Zr3GeO8 (P-43m) | HSE06 | calculated lowest direct bandgap: 5.74 eV
Li3AlCl6 (R3) | HSE06 | calculated lowest direct bandgap: 6.56 eV | ρ: 2.24 g/cm³
AgCdF3 (R3c) | HSE06 | calculated lowest direct bandgap: 3.13 eV
Mg(ClO2)2 (C2/c) | HSE06 | calculated lowest direct bandgap: 4.06 eV
FeIn2GaTe4 (C2) | HSE06 | calculated lowest direct bandgap: 0.66 eV
KSnBr3 (R3c) | HSE06 | calculated lowest direct bandgap: 2.69 eV
Rb5Na7Lu4F24 (P2) | r²SCAN | calculated lowest direct bandgap: 6.38 eV
SbAs (P6_3mc) | HSE06+D3 | calculated lowest direct bandgap: 1.32 eV | bandgap calculated with spin–orbit coupling (SOC): 0.51 eV | ρ: 4.99 g/cm³ | E_hull (compound itself excluded from the hull): 210 meV atom⁻¹; vs lab value: SbAs (R3m): band gap 0 eV (metallic, no gap); SbAs (hexagonal, R-3m): density 6 g/cm³ (298 K)
LiFeSe2 (I-42d) | HSE06 | calculated lowest direct bandgap: 2.32 eV
SrUON2 (P4/mmm) | HSE06 | calculated lowest direct bandgap: 1.60 eV
cubic perovskite CsSrF3 | HSE06 | calculated lowest direct bandgap: 8.39 eV
SrMnAsF (P4/nmm) | HSE06 | calculated lowest direct bandgap: 1.89 eV
Na2MgF4 (Pbca) | r2SCAN+rVV10 | calculated lowest direct bandgap: 7.35 eV
CsAu2F7 (Cc) | LDA | calculated lowest direct bandgap: 1.93 eV
LiH (P6_3/mmc) | r2SCAN+rVV10 | calculated lowest direct bandgap: 3.61 eV
GeF2 (P2_12_12_1) | HSE06 | calculated lowest direct bandgap: 5.56 eV
RbCaH3 (Pm-3m) | HSE06 | calculated lowest direct bandgap: 4.46 eV
CsWO3F (Pmn2_1) | r²SCAN | calculated lowest direct bandgap: 2.33 eV
ThIrSb (F-43m) | HSE06 | calculated lowest direct bandgap: 1.07 eV
Rb2CuSbCl6 (Fm-3m) | HSE06 | calculated lowest direct bandgap: 2.85 eV
LiAuSe (Cmcm) | HSE06 | calculated lowest direct bandgap: 2.87 eV | ρ: 6.74 g/cm³ | E_hull (compound itself excluded from the hull): 38 meV atom⁻¹
Au2HgAs2 (Cmcm) | HSE06 | calculated lowest direct bandgap: 0.48 eV
Ti2PoO6 (P-31m) | HSE06 | calculated lowest direct bandgap: 2.78 eV
CaAu2O4 (I4_1/a) | HSE06 | calculated lowest direct bandgap: 3.45 eV | ρ: 9.07 g/cm³ | E_hull (compound itself excluded from the hull): -156 meV atom⁻¹
LiGa(CN2)2 (C2/m) | HSE06 | calculated lowest direct bandgap: 3.97 eV
Cd2B5O9At·H2O (P1) | HSE06 | calculated lowest direct bandgap: 3.66 eV
SbNTeO7 (P1) | r2SCAN+D4 | calculated lowest direct bandgap: 2.72 eV
Cs2ZnSnSe4 (I-42m) | HSE06 | calculated lowest direct bandgap: 2.69 eV
FrLaO2 (I-42d) | HSE06 | calculated lowest direct bandgap: 3.40 eV
Cu3NbSe2S2 (P-42m) | HSE06 | calculated lowest direct bandgap: 2.57 eV
Pb2ZrTiO6 (P4mm) | HSE06 | calculated lowest direct bandgap: 3.94 eV
Ca3GaN3 (Imm2) | HSE06 | calculated lowest direct bandgap: 2.00 eV